We ran DFT-HSE06 on CdP₄Zn (space group Pc, #7) (remark: doubtful: it includes the strain energy of another functional's geometry) and found that its energy of mixing ΔE_mix (reference states: CdP₂ and ZnP₂, both in space group Pna21) is 14.16 meV atom⁻¹.
When Ba2ZnWO6 (space group Fm-3m) (+2.4% biaxial strain in the (110) plane) is calculated with BLYP, the computed band-gap energy is 2.7 eV.
When K₃ORb₃Se₂ (space group Fmm2, #42) is calculated with DFT-r2SCAN, the direction-averaged hole mass m_h (harmonic mean) is 0.841 m₀.
We ran TPSS on As₂PbSi (space group I4̄2d, #122) and found that its formation energy is 0.0 eV atom⁻¹.
When Al₂As₂BiIn (space group Pm, #6) is calculated with DFT-PBEsol (remark: without LO-TO splitting), the ω_max(Γ) is 342 cm^-1.
When LiPd₇ (space group Fm3̄m, #225) is calculated with PET-MAD-S 1.6 (machine-learned potential), the V/N is 15 Å³ per atom.
When Ga₂InZr (space group I4̄m2, #119) is calculated with rev-vdW-DF2, the DOS near E_F (about ±0.2 eV) is 0.287 states/eV per atom and the average Fermi velocity is 7.446 10⁵ m/s.
We ran DFT-HSE06 on AlGaN₂ (space group R3̄m, #166) (+2.25% uniaxial strain along [0001]) and found that its computed min. direct gap is 3.735 eV.
We ran DFT-r2SCAN on Ga₄Sb₂SeSn (space group I4̄2m, #121) and found that its lattice parameter along the a axis is 6.060 Å, its c lattice constant is 12.15 Å, its ρ is 5.360 g cm⁻³ and its mean distance to the closest neighbouring atom is 2.609 Å.
When CGe₂Sn (space group R3m, #160) is calculated with DFT-HSE06, the second-order elastic constant C33 is 225.9 GPa, the second-order elastic constant C44 is 55.13 GPa, the Poisson's ratio (Hill) is 0.216, the Vickers hardness (empirical model) is 10.08 GPa, the longitudinal sound speed in the polycrystalline material is 5.564 km s⁻¹ and the isotropic aggregate V_S is 3.350 km s⁻¹.
We ran SCAN on half-Heusler BiRhZr (+2% biaxial strain in the (001) plane) and found that its V/N is 22 Å³ per atom.
We ran DFT-PBEsol on Pt₂Te (space group P6₃/mmc, #194) (+1.5% uniaxial strain along [1-100]) and found that its V/N is 19 Å³ per atom.
When MgSb₄Si₂Zn (space group I4̄, #82) is calculated with DFT-HSE06, the electron effective mass m* is 0.17 m₀.
Experimentally, TiO2 (C2/m) has a = 12.179, b = 3.741, c = 6.525 Å (powder, diffraction, on the paper's own axes). Experimentally, unstrained TiO2 (TiO2(B), monoclinic, C2/m) has a density of 3.73 g/cm³. We ran DFT-r2SCAN on bronze-phase titanium dioxide (+0.5% uniaxial strain along [010]) and found that its lattice parameter along the a axis is 12.16 Å, its b-axis lattice constant is 3.752 Å, its c lattice constant is 6.552 Å, its ρ is 3.710 g cm⁻³, its mean distance to the closest neighbouring atom is 1.853 Å and its minimum first-shell distance around O is 1.764 Å.
We ran PET-OMat-S (machine-learned potential) on WCu (space group P4/mmm) and found that its formation energy is 0.4 eV atom⁻¹.
When SrMg2As2 (space group P-3m1) is calculated with DFT-HSE06, the V/N is 25 Å³ per atom.
When LaHgPO (space group P4/nmm) is calculated with MACE-MPA-0 (machine-learned potential) (remark: without LO-TO splitting), the ω_max(Γ) is 395 cm^-1.
When Pb₄SSnTe₄ (space group R3̄m, #166) is calculated with DFT-PBEsol, the V/N is 31 Å³ per atom.
When Ge₄MoW (space group C2/m, #12) is calculated with GAM, the formation energy is -0.3 eV atom⁻¹.
We ran DFT-PBEsol on Cu₂GeS₂Se₂Sr (space group C2, #5) and found that its electron effective mass m* is 0.38 m₀.
We ran r²SCAN+rVV10 on Sc₂Se₃ (scandium(III) selenide) (space group Pnma, #62) (+4.5% biaxial strain in the (001) plane) and found that its V/N is 22 Å³ per atom.
We ran EAM (force field) on Ni₅Ti (space group Cmmm, #65) and found that its bulk modulus B is 158 GPa.
We ran DFT-HSE06 on Cd₂GeN₄Sn (space group I4̄, #82) (on the lattice of Zn2SnGeN4) and found that its computed min. direct gap is 1.879 eV.
When LiPd₂Sn (space group Fm3̄m, #225) is calculated with HISS+SOC, the computed band-gap energy is 0.0 eV.
When Ba₂CuMg (space group R3m, #160) is calculated with MACE-MPA-0 (machine-learned potential), the bulk modulus B is 10 GPa.
When PSSc₂ (space group P4/mmm, #123) is calculated with DFT-r2SCAN, the bulk modulus B is 105 GPa.
We ran DFT-HSE06 on SrCaSbI (space group R3m) and found that its computed min. direct gap is 2.142 eV and its direction-averaged hole mass m_h (harmonic mean) is 0.514 m₀.
When GdScO2 (space group R-3m) (at 8 GPa) is calculated with MACE-MPA-0 (machine-learned potential) (remark: without LO-TO splitting), the ω_max(Γ) is 614 cm^-1.
We ran DFT-r2SCAN on CaYS2 (space group P4/mmm) and found that its DOS near E_F (about ±0.2 eV) is 0.268 states/eV per atom, its average Fermi velocity is 8.384 10⁵ m/s, its ħω_p (directional average) is 4.982 eV, its basal-plane Drude plasma energy ħω_p is 5.092 eV, its c-axis Drude plasma frequency is 4.755 eV and its ρ_0λ averaged over transport directions is 17.41 10⁻¹⁶ Ω m².
When Ir₇Ti (space group Fm3̄m, #225) (+1% biaxial strain in the (001) plane) is calculated with OFR2, the DOS near E_F (about ±0.2 eV) is 0.627 states/eV per atom, the strain energy per atom is 5.067 meV atom⁻¹ and the avg. in-plane stress (+ = tension) is 5.857 GPa.
We ran DFT-HSE06 on CdGa₂Pt₂ (space group P3̄m1, #164) and found that its formation energy is -0.6 eV atom⁻¹.
When AlTe (space group R-3m) (-1.5% biaxial strain in the (0001) plane) is calculated with PET-OMat-S+D3(BJ) (machine-learned potential), the V/N is 30 Å³ per atom.